Q: What does DFT (PBE) give for the (110) facet of ScGe in Cmcm, #63 (slab thickness = 11.1 Å)?
A: The calculated band gap is 0.0 eV.

Task: estimate the DFT (PBEsol) result for Co2FeMn in P4mm, #99 (remark: doubtful).
Answer: calculated band gap 0.0 eV

Q: What does WC give for a thin film exposing the (110) face of RhMg (~11 Å thick, outermost Rh replaced by Ir)?
A: The calculated band gap is 0.0 eV.

Q: What does DFT (r2SCAN) give for the (001) facet of periclase (MgO) (slab thickness = 8.5 Å)?
A: The calculated band gap is 4.2 eV.
When bulk MgO (rock-salt, Fm-3m) is measured, the band gap is 7.8 eV (approximate).

Q: What does WC give for zinc-blende CdSe in F-43m, #216?
A: The calculated band gap is 0.4 eV.
Experimentally, it has a band gap of 1.67 eV (zincblende).

Task: estimate the HSE06@PBE result for a 2D sheet of litharge (PbO) (layer count 3).
Answer: calculated band gap 2.5 eV
Measurements on bulk PbO (α-PbO litharge, tetragonal, P4/nmm) find a band gap of 1.92 eV.

Q: What does DFT (LDA) give for a thin film exposing the (001) face of Au2Nb3 (~8 Å thick)?
A: The calculated band gap is 0.0 eV.

Task: estimate the hybrid DFT (HSE06) result for ordered Hg0.5Zn0.5Se in R3m, #160.
Answer: calculated band gap 0.6 eV

Q: What does DFT (PBE) give for a thin film exposing the (001) face of HfO2 (~8 Å thick, outermost O replaced by Se)?
A: The calculated band gap is 1.0 eV.

Q: What does HSE06@PBE give for the (110) surface of chalcopyrite MgSiN2 in I-42d (4.9 Å film)?
A: The calculated band gap is 3.2 eV.
In experiments on bulk MgSiN2 (wurtzite-type superstructure, orthorhombic, Pna21), the band gap is 5.6 eV (powder, X-ray absorption and emission spectroscopy).

Q: What does rev-vdW-DF2 give for a 2D sheet of BP in Fmm2, #42 (layer count 5)?
A: The calculated band gap is 0.6 eV.
As measured, bulk BP (F-43m) has a band gap of 2.2 eV (powder, optical spectroscopy).

Q: What does PBE+D3 give for orthorhombic Cu2GeSe3 in Imm2, #44?
A: The calculated band gap is 0.0 eV.
Measurements on Cu2GeSe3 (Imm2) find a band gap of 0.8 eV (thermal gap).